How well do first-principles methods describe K3Sc(PO4)2 (P-3)?

Volume: calculated: r²SCAN+rVV10 13.7 Å³/atom; r²SCAN 13.96 Å³/atom | measured: 13.99 Å³/atom (293 K, diffraction)